[r2SCAN meta-GGA] tetragonal PdV (space group P4/mmm): volume = 14.5 Å³/atom
[r2SCAN meta-GGA] tetragonal InY2Zr (space group P4/mmm): volume = 26.8 Å³/atom
[r2SCAN meta-GGA] tetragonal As3GaLa2Rh4 (space group P-4m2): volume = 18.5 Å³/atom
[r2SCAN meta-GGA] Ga2Al2Sn (space group I4/mmm): volume = 19.9 Å³/atom
[r2SCAN meta-GGA] tetragonal Fe2V3W (space group P4/mmm): volume = 13.3 Å³/atom
[r2SCAN meta-GGA] rhombohedral In3O8Rb3Rh (space group R-3m): volume = 15.9 Å³/atom
[r2SCAN meta-GGA] Hf2NiGe (space group P21/m): volume = 17.3 Å³/atom
[r²SCAN+rVV10] trigonal Cl2Sr2Te (space group P-3m1): volume = 31.6 Å³/atom
[r²SCAN+rVV10] monoclinic C11H20N2O (space group P21): volume = 7.5 Å³/atom
[r2SCAN meta-GGA] monoclinic CN3O2Ti6 (space group C2/m): volume = 9.7 Å³/atom
[r2SCAN meta-GGA] orthorhombic Cu3Zn13 (space group Amm2): volume = 13.4 Å³/atom
[r²SCAN+rVV10] triclinic C8H8O2 (space group P-1): volume = 8.8 Å³/atom; vs experimental value: volume = 9.41 Å³/atom (100 K, diffraction)
[r²SCAN+U] monoclinic HO6Ti2V (space group P21/c): volume = 9.8 Å³/atom
[r2SCAN meta-GGA] orthorhombic K3N3W (space group Cmcm): volume = 19.9 Å³/atom
[r2SCAN meta-GGA] orthorhombic Ca2CdPt2 (space group Immm): volume = 22.3 Å³/atom
[r²SCAN+U] monoclinic Bi25MnO40 (space group C2): volume = 16.5 Å³/atom
[r2SCAN meta-GGA] orthorhombic Bi2Ti (space group Fddd): volume = 24.3 Å³/atom
[r²SCAN+U] rhombohedral O24P6Sb3V (space group R3): volume = 13.1 Å³/atom
[r2SCAN meta-GGA] Rh5AuIn4 (space group P4/mmm): volume = 16.3 Å³/atom
[r2SCAN meta-GGA] tetragonal AuFe4Ti5 (space group P4/mmm): volume = 14.2 Å³/atom
[r2SCAN meta-GGA] tetragonal AgBaGeNaS4 (space group I-4): volume = 24.4 Å³/atom
[r2SCAN meta-GGA] tetragonal In2NbTi (space group P4/mmm): volume = 19.2 Å³/atom
[r2SCAN meta-GGA] monoclinic Ce3LaN6Sm2 (space group C2/m): volume = 16.6 Å³/atom
[r²SCAN+U] monoclinic Ba2CaCuF14Ni2 (space group Cc): volume = 13.1 Å³/atom
[r²SCAN+rVV10] tetragonal Gd4Se3Sn (space group I4/mmm): volume = 26.0 Å³/atom
[r²SCAN+rVV10] monoclinic Ba6Br3IPt2 (space group C2/m): volume = 37.3 Å³/atom
[r2SCAN meta-GGA] rhombohedral Ag2Al7Ca2Y (space group R-3m): volume = 19.9 Å³/atom
[r²SCAN+rVV10] monoclinic C10H14ClN3O2 (space group Cc): volume = 9.1 Å³/atom
[r²SCAN+rVV10] tetragonal Cl4Cs2I2Re (space group I4/mmm): volume = 33.3 Å³/atom
[r2SCAN meta-GGA] TaAgAu4 (space group P4/mmm): volume = 17.4 Å³/atom
[r2SCAN meta-GGA] V4Cr (space group R-3m): volume = 12.9 Å³/atom
[r2SCAN meta-GGA] tetragonal CuIr2Ru (space group P4/mmm): volume = 13.4 Å³/atom